r²SCAN+D4 predicts that Lu2SbS3Br3 (space group P21/m) has an average volume per atom of 28.8 A^3/atom.

r²SCAN+rVV10 predicts that Cs2AcBr5 (space group Cmcm) has an average volume per atom of 41.7 A^3/atom.

r2SCAN gives B3 Li4 N3 Se2 (space group R32) an average volume per atom of 15.0 A^3/atom.

In the lab, SrZnSb2 (Pnma) shows a volume of 28.08 Å³/atom (diffraction). r2SCAN predicts that SrZnSb2 (space group Imm2) has an average volume per atom of 28.2 A^3/atom.